Q: What does DFT (r2SCAN) give for PtZn in Pm-3m, No. 221?
A: The D(E) averaged from about 0.2 eV below to about 0.2 eV above EF is 0.447 states/eV per atom, the orientationally averaged unscreened plasma frequency is 7.140 eV and the mean ρ0 × λ over crystal directions is 8.546 10⁻¹⁶ Ω m².

Q: What does DFT (PBEsol) give for ZrTe in P-6m2, No. 187 (+2.4% uniaxial strain along [0001], other dimensions held) (remark: doubtful)?
A: The D(E) averaged from about 0.2 eV below to about 0.2 eV above EF is 0.139 states/eV per atom.

Q: What does DFT (r2SCAN) give for rock-salt ZrN in Fm-3m?
A: The D(E) averaged from about 0.2 eV below to about 0.2 eV above EF is 0.324 states/eV per atom, the average Fermi velocity is 10.47 10⁵ m/s, the orientationally averaged unscreened plasma frequency is 8.908 eV and the mean ρ0 × λ over crystal directions is 6.686 10⁻¹⁶ Ω m².
Experimentally, ZrN (Fm-3m) has a plasma energy of 8.08 eV (film, Drude-Lorentz fit to a published dielectric function).

Q: What does RPBE give for silver subfluoride (Ag2F) in P-3m1, No. 164?
A: The D(E) averaged from about 0.2 eV below to about 0.2 eV above EF is 0.119 states/eV per atom.

Q: What does DFT (PBE) give for Al3Mo in Pm-3m, No. 221?
A: The D(E) averaged from about 0.2 eV below to about 0.2 eV above EF is 0.749 states/eV per atom, the average Fermi velocity is 4.062 10⁵ m/s, the DOS spin polarization near EF is 37.22 % and the largest single-site spin moment (m_max) is 0.700 Bohr magnetons.

Task: estimate the RPBE result for CsCl-type ZrRu.
Answer: D(E) averaged from about 0.2 eV below to about 0.2 eV above EF 0.317 states/eV per atom, average Fermi velocity 6.403 10⁵ m/s, orientationally averaged unscreened plasma frequency 4.533 eV and mean ρ0 × λ over crystal directions 17.99 10⁻¹⁶ Ω m²

Task: estimate the DFT (PBEsol) result for W3Nb in Pm-3m, No. 221 (on the lattice of NbIr3).
Answer: D(E) averaged from about 0.2 eV below to about 0.2 eV above EF 1.235 states/eV per atom, average Fermi velocity 4.167 10⁵ m/s, elastic modulus C12 602.2 GPa and elastic modulus C44 -213.3 GPa

Q: What does DFT (PBEsol) give for TiGe in P63/mmc?
A: The D(E) averaged from about 0.2 eV below to about 0.2 eV above EF is 0.280 states/eV per atom, the orientationally averaged unscreened plasma frequency is 1.925 eV, the in-plane Drude plasma frequency is 1.512 eV, the ħω_p,c is 2.559 eV, the mean ρ0 × λ over crystal directions is 51.43 10⁻¹⁶ Ω m² and the bulk resistivity × MFP, basal plane is 76.32 10⁻¹⁶ Ω m².

Q: What does MS2 give for fluorite-type ScH2?
A: The D(E) averaged from about 0.2 eV below to about 0.2 eV above EF is 0.222 states/eV per atom and the average Fermi velocity is 5.967 10⁵ m/s.

Task: estimate the DFT (PBEsol) result for NiZr2 in I4/mcm, No. 140 (-1.2% uniaxial strain along [100]).
Answer: D(E) averaged from about 0.2 eV below to about 0.2 eV above EF 1.012 states/eV per atom, orientationally averaged unscreened plasma frequency 3.381 eV, mean ρ0 × λ over crystal directions 12.41 10⁻¹⁶ Ω m², strain energy Es 0.622 meV atom⁻¹ and applied uniaxial stress (σ > 0 for tension) -0.984 GPa

Task: estimate the DFT (LDA) result for W2Nb in P-3m1, No. 164.
Answer: D(E) averaged from about 0.2 eV below to about 0.2 eV above EF 0.446 states/eV per atom and average Fermi velocity 8.086 10⁵ m/s

Task: estimate the DFT (r2SCAN) result for NiAs in P63/mmc (on the lattice of NiSb).
Answer: D(E) averaged from about 0.2 eV below to about 0.2 eV above EF 0.716 states/eV per atom, average Fermi velocity 4.869 10⁵ m/s, DOS spin polarization near EF -5.87 % and largest single-site spin moment (m_max) 0.089 Bohr magnetons

Q: What does DFT (PBEsol) give for PdSr2Se3 in Immm, No. 71?
A: The D(E) averaged from about 0.2 eV below to about 0.2 eV above EF is 0.474 states/eV per atom, the Hill shear modulus is 22.71 GPa, the Young's modulus (Voigt–Reuss–Hill average) is 59.17 GPa, the Poisson's ratio (Hill) is 0.303, the polycrystalline longitudinal sound velocity is 3.834 km s⁻¹ and the polycrystalline transverse sound velocity is 2.039 km s⁻¹.

Task: estimate the DFT (PBE) result for rhombohedral Sb (at 2 GPa) (remark: doubtful).
Answer: D(E) averaged from about 0.2 eV below to about 0.2 eV above EF 0.081 states/eV per atom

Task: estimate the DFT (PBEsol) result for merenskyite (PdTe2) (at 1 GPa).
Answer: D(E) averaged from about 0.2 eV below to about 0.2 eV above EF 0.478 states/eV per atom, average Fermi velocity 6.817 10⁵ m/s, Hill shear modulus 33.28 GPa, Young's modulus (Voigt–Reuss–Hill average) 87.12 GPa, elastic modulus C11 135.8 GPa and elastic modulus C12 58.40 GPa

Q: What does DFT (LDA) give for Na in Im-3m, No. 229 (at 4 GPa)?
A: The D(E) averaged from about 0.2 eV below to about 0.2 eV above EF is 0.373 states/eV per atom, the average Fermi velocity is 11.60 10⁵ m/s, the Hill shear modulus is 5.05 GPa, the Young's modulus (Voigt–Reuss–Hill average) is 14.12 GPa, the elastic modulus C11 is 24.63 GPa and the elastic modulus C12 is 21.84 GPa.
When Na (bcc, Im-3m) at ambient pressure is measured, the shear modulus is 2.53 GPa (298 K), the Young's modulus is 6.8 GPa (298 K) and the C12 is 6.2 GPa (298 K). When Na (cubic, Im-3m) at ambient pressure is measured, the C11 is 7.3 GPa (single crystal, 298 K, adiabatic).

Task: estimate the DFT (r2SCAN) result for InPd2Au in P-3m1, No. 164.
Answer: D(E) averaged from about 0.2 eV below to about 0.2 eV above EF 0.386 states/eV per atom, Hill shear modulus 24.74 GPa, Young's modulus (Voigt–Reuss–Hill average) 69.71 GPa, elastic modulus C11 127.2 GPa, elastic modulus C12 109.8 GPa and elastic modulus C13 126.3 GPa

Q: What does DFT (r2SCAN) give for AlNaSi in P4/nmm, No. 129?
A: The D(E) averaged from about 0.2 eV below to about 0.2 eV above EF is 0.097 states/eV per atom, the orientationally averaged unscreened plasma frequency is 1.608 eV, the in-plane Drude plasma frequency is 1.955 eV, the ħω_p,c is 0.338 eV, the mean ρ0 × λ over crystal directions is 82.49 10⁻¹⁶ Ω m² and the bulk resistivity × MFP, basal plane is 57.19 10⁻¹⁶ Ω m².

Q: What does LAK give for AlMo3 in Immm, No. 71?
A: The D(E) averaged from about 0.2 eV below to about 0.2 eV above EF is 0.686 states/eV per atom and the average Fermi velocity is 4.028 10⁵ m/s.

Task: estimate the PW91 result for V2CN in P3m1 (on the lattice of Nb2CN).
Answer: D(E) averaged from about 0.2 eV below to about 0.2 eV above EF 1.084 states/eV per atom, average Fermi velocity 1.839 10⁵ m/s, DOS spin polarization near EF 24.65 % and largest single-site spin moment (m_max) 1.320 Bohr magnetons

Task: estimate the DFT (PBE) result for TaMo2C2N in P-3m1, No. 164.
Answer: D(E) averaged from about 0.2 eV below to about 0.2 eV above EF 0.473 states/eV per atom

Task: estimate the DFT (LDA) result for CuMgO2 in P-4m2, No. 115 (remark: doubtful).
Answer: D(E) averaged from about 0.2 eV below to about 0.2 eV above EF 0.259 states/eV per atom and DOS spin polarization near EF 36.14 %

Task: estimate the optB88-vdW result for CsCl-type RuHf (on the lattice of LuRu).
Answer: D(E) averaged from about 0.2 eV below to about 0.2 eV above EF 0.250 states/eV per atom and average Fermi velocity 4.885 10⁵ m/s

Q: What does DFT (PBEsol) give for RuLaSi3 in I4mm, No. 107?
A: The D(E) averaged from about 0.2 eV below to about 0.2 eV above EF is 0.363 states/eV per atom, the orientationally averaged unscreened plasma frequency is 4.212 eV, the in-plane Drude plasma frequency is 3.812 eV, the ħω_p,c is 4.916 eV, the mean ρ0 × λ over crystal directions is 16.69 10⁻¹⁶ Ω m² and the bulk resistivity × MFP, basal plane is 20.25 10⁻¹⁶ Ω m².

Q: What does DFT (PBEsol) give for B1 HfC?
A: The D(E) averaged from about 0.2 eV below to about 0.2 eV above EF is 0.145 states/eV per atom, the orientationally averaged unscreened plasma frequency is 3.564 eV and the mean ρ0 × λ over crystal directions is 26.77 10⁻¹⁶ Ω m².

Q: What does DFT (PBEsol) give for Al2Ta in Fmmm, No. 69 (on the lattice of TaW2)?
A: The D(E) averaged from about 0.2 eV below to about 0.2 eV above EF is 0.510 states/eV per atom and the average Fermi velocity is 6.717 10⁵ m/s.

Q: What does DFT (r2SCAN) give for L10 AuCu in P4/mmm (at 9 GPa)?
A: The D(E) averaged from about 0.2 eV below to about 0.2 eV above EF is 0.284 states/eV per atom and the average Fermi velocity is 11.70 10⁵ m/s.

Task: estimate the DFT (LDA) result for AuCu3-type Pd3Y.
Answer: D(E) averaged from about 0.2 eV below to about 0.2 eV above EF 0.563 states/eV per atom, average Fermi velocity 4.164 10⁵ m/s, Hill shear modulus 66.02 GPa, Young's modulus (Voigt–Reuss–Hill average) 174.4 GPa, elastic modulus C11 222.5 GPa and elastic modulus C12 132.4 GPa

Q: What does DFT (PBEsol) give for Ga2La in P6/mmm, No. 191 (on the lattice of YGa2)?
A: The D(E) averaged from about 0.2 eV below to about 0.2 eV above EF is 0.642 states/eV per atom and the average Fermi velocity is 4.217 10⁵ m/s.

Task: estimate the DFT (r2SCAN) result for SnPdAuIn in P3m1, No. 156.
Answer: D(E) averaged from about 0.2 eV below to about 0.2 eV above EF 0.483 states/eV per atom, average Fermi velocity 8.356 10⁵ m/s, Hill shear modulus 21.12 GPa, Young's modulus (Voigt–Reuss–Hill average) 59.24 GPa, elastic modulus C11 112.7 GPa and elastic modulus C12 96.29 GPa

Task: estimate the MS2 result for CsCl-type AlIr (at 10 GPa) (remark: doubtful).
Answer: D(E) averaged from about 0.2 eV below to about 0.2 eV above EF 0.220 states/eV per atom

Task: estimate the revPBE result for CrB-type NiB (at 12 GPa).
Answer: D(E) averaged from about 0.2 eV below to about 0.2 eV above EF 0.271 states/eV per atom and average Fermi velocity 4.917 10⁵ m/s